Task: estimate the DFT-HSE06 result for MgRh4Zn2Ge (P4/mmm).
Answer: calculated VBM–CBM gap 0.00 eV

As measured, undoped InSe (P63/mmc) has a band gap of 1.34 eV (12 K, photoluminescence).
Task: estimate the HSE06+D3(BJ) result for Te substituting for Se in β-InSe (P63/mmc) (1 in 16).
Answer: calculated largest energy gap near the Fermi level 1.222 eV and calculated HOMO-LUMO energy gap ΔEHL 1.222 eV

Task: estimate the DFT-r2SCAN result for Ni at the Pd position (site 1 of 2) in TiAl3-type InPd3 (I4/mmm, No. 139) (1 in 24).
Answer: a-axis lattice constant 4.119 Å, c-axis lattice parameter 7.478 Å, average of the 12 shortest interatomic distances from the doping site 2.784 Å and ΔV_atom/V_atom -0.777 %

Task: estimate the SG4 result for Cd at the Ag position in Al7Ag2La2Sr (C2/m, No. 12) (1 in 6).
Answer: near-Fermi-level density of states (DOS, window half-width ≈ 0.4 eV) 0.426 states/eV per atom

Task: estimate the DFT (LDA) result for the (001) surface of Nb5Ru6Pd (Immm) (6.4 Å film).
Answer: work function φ 4.65 eV

Task: estimate the DFT-HSE06 result for the (100) Ru3W surface (I4/mmm, No. 139) (3.8 Å film).
Answer: calculated VBM–CBM gap 0.00 eV

Task: estimate the DFT-PBEsol result for the (110) Y2SrTe4 surface (Cmcm, No. 63) (8.3 Å film).
Answer: electron affinity (EA) 3.73 eV

Experimentally, ZnSe (F-43m) has a band gap of 2.58 eV (298 K, direct).
Task: estimate the DFT-PBEsol result for ZnSe (R3m, No. 160).
Answer: calculated VBM–CBM gap 1.27 eV

Task: estimate the DFT-r2SCAN result for the (11-20) Ni2IrLa surface (R3m, No. 160) (8.4 Å film).
Answer: specific surface energy 1.73 J/m²

Task: estimate the DFT-HSE06 result for neutral interstitial Y in Chevrel-phase Mo6YSe8 (30-atom cell, from the pure elements) (remark: doubtful: it includes the strain energy of another functional's geometry).
Answer: E_form -1.50 eV

Task: estimate the DFT-r2SCAN result for Sb at the Se position in ordered Mg0.75Zn0.25Se (P-43m, No. 215) (1 in 16).
Answer: energy of substitution 3.52 eV

Q: What does vdW-DF3-opt1 give for the (101) In4AgZr5 surface (P4/mmm, No. 123) (9.2 Å film)?
A: The work function φ is 3.95 eV.

Task: estimate the DFT-r2SCAN result for La3Pt2CuIn3 (P-62m).
Answer: near-Fermi-level density of states (DOS, window half-width ≈ 0.2 eV) 0.566 states/eV per atom

Q: What does optB88-vdW give for Bi at the Sb position in HgSb2 (P-3m1, No. 164) (16.7% Bi)?
A: The near-Fermi-level density of states (DOS, window half-width ≈ 0.4 eV) is 0.352 states/eV per atom.

Task: estimate the PET-MAD-S 1.6 (machine-learned potential) result for Sc2SiTe (R-3m).
Answer: bulk modulus B0 62 GPa

Q: What does vdW-DF2 give for AlGaSbAs (Cm, No. 8)?
A: The volume per atom is 28.8 Å³ per atom.

Q: What does DFT-r2SCAN give for neutral O in an interstitial position in WTi (R3, No. 146) (32-atom cell) (remark: doubtful: the average over energy may be far from the value at the Fermi level itself, and can even change the other way)?
A: The near-Fermi-level density of states (DOS, window half-width ≈ 0.4 eV) is 0.921 states/eV per atom.

Q: What does DFT-r2SCAN give for Ti2Sc2SiGe (Imma, No. 74)?
A: The avg. distance from Ge to its 9 NNs is 2.784 Å.

Q: What does DFT-HSE06 give for the (101) Ga4V2Zr surface (I4/mmm, No. 139) (12.0 Å film)?
A: The work function φ is 4.64 eV.

Q: What does DFT-r2SCAN give for the (100) Mg3Si2 surface (P43212, No. 96) (7.8 Å film)?
A: The mean NN distance is 2.599 Å, the film thickness measured between the outermost atomic centers is 7.294 Å and the separation of the closest pair of atoms is 2.412 Å.

Q: What does DFT-HSE06 give for CrLaS3 (Pnma, No. 62)?
A: The calculated VBM–CBM gap is 0.70 eV.

Task: estimate the BEEF-vdW result for H4NI (P4/nmm, No. 129).
Answer: volume per atom 15.3 Å³ per atom

In the lab, In2ZnSe4 (phase not stated) shows a band gap of 1.82 eV (single crystal, photoelectric measurements).
Q: What does r²SCAN+rVV10 give for In2ZnSe4 (P-42m, No. 111)?
A: The calculated largest energy gap near the Fermi level is 1.347 eV and the calculated HOMO-LUMO energy gap ΔEHL is 1.347 eV.

Task: estimate the WC result for the (010) Ta2HfC2 surface (Immm, No. 71) (8.6 Å film).
Answer: near-Fermi-level density of states (DOS, window half-width ≈ 0.2 eV) 0.382 states/eV per atom